Simulation summary

- ScGa₂ (#191): LDA density of states N(E) averaged over approximately E_F ± 0.2 eV 0.396 states/eV per atom, average v_F 5.578 10⁵ m/s
- ZnHfO3 (Pnma): r²SCAN ρ_calc 8.586 g/cm³, nearest-neighbor distance averaged over all atoms 2.018 Å, cell parameter a 5.399 Å, lattice parameter b 7.861 Å, c lattice constant 5.320 Å, average nearest-neighbor distance at the 6-coordinate Hf site 2.089 Å
- La₃C₂ (#164): GGA-PBEsol cell volume per atom 24 Å³ per atom
- Ba₂Ru₂RhAuB₄ (#21): r²SCAN cell volume per atom 18 Å³ per atom
- TaNb₂N₃ (#8): r²SCAN cell parameter a 7.696 Å, lattice parameter b 2.947 Å, c lattice constant 5.862 Å, ρ_calc 10.44 g/cm³, nearest-neighbor distance averaged over all atoms 2.220 Å, cell angle beta (conventional cell) 102.1 deg
- TaMo₄ (#87), +3.6% biaxial strain in (001), no Poisson relaxation: EAM (force field) energy relative to the unstrained structure 67.22 meV per atom, average in-plane stress (tensile positive) 17.02 GPa
- ordered Sn₀.₅Ge₀.₂Si₀.₃ (#44): GGA-PBEsol cell volume per atom 27 Å³ per atom
- Zn₃In (#194): PET-OMat-S (machine-learned potential) enthalpy of formation 0.1 eV per atom
- Li2YLuSeS3 (Pm): r²SCAN (remark: doubtful) average electron effective mass 0.46 m_e
- K₂LiIrH₆ (#164): PBEsol0+SOC lowest zone-centre optic mode frequency (negative when imaginary) 82.18 cm-1
- Pb₃S₂Se (#15), -1.6% biaxial strain parallel to (001): r²SCAN cell parameter a 7.278 Å, lattice parameter b 12.63 Å, c lattice constant 7.496 Å, ρ_calc 7.793 g/cm³, nearest-neighbor distance averaged over all atoms 2.972 Å, shortest S–neighbor distance in the first coordination shell 2.945 Å
- MoVP (#189): GGA-PBEsol cell volume per atom 13 Å³ per atom
- CsLiTe (#62): PET-OMat-S (machine-learned potential) enthalpy of formation -1.1 eV per atom
- A15 elemental iron: GGA-PBEsol cell volume per atom 11 Å³ per atom; vs measured: Fe (Im-3m): volume 11.77 Å³/atom (300 K, diffraction)
- CuZnIn (#216): HSE density of states N(E) averaged over approximately E_F ± 0.2 eV 0.290 states/eV per atom, average v_F 14.73 10⁵ m/s
- ordered Sr₀.₇₅Ca₀.₂₅Br₂ (#139), uniaxially strained by -1.5% along [001]: PET-MAD-S 1.6 (machine-learned potential) cell volume per atom 33 Å³ per atom